First-principles data

Formula & Space group & System & Functional & Remark & Result & experimental value \\
\hline
WP2 & Cmc21 & (010) surface, 5.5 Å film & DFT (LDA) & - & calculated band gap 0.00 eV & bulk WP2 (Cmc21): band gap = 0 eV (a metal, no gap) \\
rhombohedral N2 Ti3 (0001) & R$\bar{3}$c, No. 167 & 9.5 Å thick layer & DFT-PBEsol & - & surface energy 3.19 J/m2 & - \\
rhombohedral lanthanum oxyfluoride & - & neutral F vacancy, 24-atom supercell, referenced to the pure elements & DFT-r2SCAN & - & defect formation energy 6.67 eV & - \\
trigonal C2 Ge1 Si2 Sn1 (11$\bar{2}$0) & P3m1, No. 156 & 3.5 Å thick layer & DFT-r2SCAN & - & calculated smallest direct gap 1.153 eV & - \\
tetragonal As2 Fe2 K1 & I4/mmm, No. 139 & - & DFT-PBE & - & density of states within about 0.2 eV of the Fermi level 0.831 states/eV per atom; spin polarisation near the Fermi level -65.48 %; largest spin moment on one atom 0.910 μB & - \\
rhombohedral Ga2 S1 Se1 & R3m, No. 160 & free-standing 2D crystal, number of layers: 2 & DFT-PBE & - & hole mass (harmonic mean over directions) 3.366 m_e & - \\
cubic In4 N1 Sb3 & P$\bar{4}$3m, No. 215 & - & DFT-PBEsol & - & energy of formation 0.09 eV/atom & - \\
tetragonal Ca5 Nb2 O8 Sr1 & I4/mmm, No. 139 & - & DFT-r2SCAN & - & energy of mixing from Ca3NbO4 and Sr3NbO4 in the Pm-3m structure 11.91 meV/atom & - \\
PtSeTe & P3m1 & (11-20) surface, 3.9 Å film & DFT-PBEsol & - & ionization energy 4.73 eV & - \\
MoSeS & C2/m & sheet, 2 layers & PET-OMAD-S+D3(BJ) (machine-learned potential) & - & cleavage energy 0.90 J/m2 & - \\
TiO2(B) & C2/m & - & DFT-PBE & doubtful: it includes the strain energy of another functional's geometry & energy of formation -3.04 eV/atom & TiO2 (tetragonal (γ)): formation enthalpy = -944 kJ/mol (298 K) \\
rock-salt quicklime (110) & - & 6.8 Å thick layer & PBE+D3(BJ) & - & electron affinity 1.47 eV & CaO (Fm-3m): electron affinity = 0.8 eV (approximate) \\
cubic manganese(II) sulfide (001) & Fm$\bar{3}$m, No. 225 & 14.9 Å thick layer & LDA (VWN) & not the ground state; doubtful: it includes the strain energy of another functional's geometry & surface energy 0.64 J/m2 & - \\
Ga1 In1 S1 Te1 & - & free-standing 2D crystal & HSE06@PBE & - & calculated band gap 2.14 eV & - \\
face-centered cubic gold (111) & - & 4.7 Å thick layer & DFT-PBE & - & density of states within about 0.2 eV of the Fermi level 0.300 states/eV per atom & - \\
trigonal Co1 Cu1 & P$\bar{3}$m1, No. 164 & - & DFT-PBE & - & energy of formation 0.06 eV/atom & - \\
Pt3 Zn1 & - & slab model of the (111) surface, thickness ≈ 9 Å, Li substituted for the outermost Zn & DFT-r2SCAN & - & work function 4.87 eV & - \\
rock-salt zirconium nitride (001) & Fm$\bar{3}$m, No. 225 & 9.2 Å thick layer & DFT-PBEsol & - & density of states within about 0.2 eV of the Fermi level 0.432 states/eV per atom & - \\
monoclinic Hf3 Ni1 Si4 & Pm, No. 6 & - & DFT-r2SCAN & - & density of states within about 0.4 eV of the Fermi level 0.450 states/eV per atom & - \\
trigonal As5 Ga5 In1 P1 & P3m1, No. 156 & neutral Cu interstitial, cell size N$_{atoms}$ = 36 & PBE+D3 & - & calculated gap between filled and empty levels 0.000 eV & - \\
GeSi5N8 & Pm & C substituting for N (site 6 of 8), 1 in 16 & DFT (LDA) & doubtful: it includes the strain energy of another functional's geometry & substitution energy 4.34 eV & - \\
rutile germania & P4$_{2}$/mnm, No. 136 & Al at the Ge position, site fraction 1/8 & DFT-PBEsol & - & lattice constant a 4.426 Å; lattice constant c 2.880 Å; mean distance from the doped site to its 6 nearest neighbours 1.897 Å; change in volume per atom -0.235 % & - \\
zinc-blende cadmium telluride (110) & F$\bar{4}$3m, No. 216 & 13.9 Å thick layer & DFT-PBE & - & ionization energy 5.20 eV & ionisation energy = 5.78 eV ((110) face, photothreshold) \\
rhombohedral thallium bismuth selenide (11$\bar{2}$0) & R$\bar{3}$m, No. 166 & 8.6 Å thick layer & DFT-PBEsol & - & electron affinity 3.65 eV & - \\
Pd2GeSi & Pmn21 & (100) surface, 5.2 Å film & rev-vdW-DF2 & doubtful: it includes the strain energy of another functional's geometry & surface energy 1.37 J/m2 & - \\
InGa3N4 & Pm & - & HSE06@PBE & - & calculated band gap 1.93 eV & In0.25Ga0.75N (alloy, wurtzite, P63mc): band gap = 2.71 eV (film, spectroscopic ellipsometry) \\
trigonal Au1 S2 Y1 (11$\bar{2}$0) & P3m1, No. 156 & 4.4 Å thick layer & DFT-r2SCAN & doubtful & electron affinity 3.10 eV & - \\
orthorhombic Ge1 Si1 Ti2 & Pmmm, No. 47 & - & DFT-PBE & - & energy of formation -0.48 eV/atom & - \\
rhombohedral antimony(III) telluride & R$\bar{3}$m, No. 166 & - & PET-OMat-S+D3(BJ) (machine-learned potential) & - & energy of formation -0.13 eV/atom & formation enthalpy = -56.5 kJ/mol (rhombohedral, 298 K) \\
trigonal Mg1 O2 Zn1 (11$\bar{2}$0) & P3m1, No. 156 & 8.2 Å thick layer & HSE06@PBE & - & calculated band gap 3.79 eV & Mg0.5Zn0.5O (alloy): band gap = 4.5 eV (film) \\
Co2Os & C2/c & - & DFT-PBE & - & density of states within about 0.4 eV of the Fermi level 1.218 states/eV per atom & - \\
hexagonal Mo1 N2 V1 & P6$_{3}$/mmc, No. 194 & - & DFT-PBE & - & volume 9.3 Å³/atom & - \\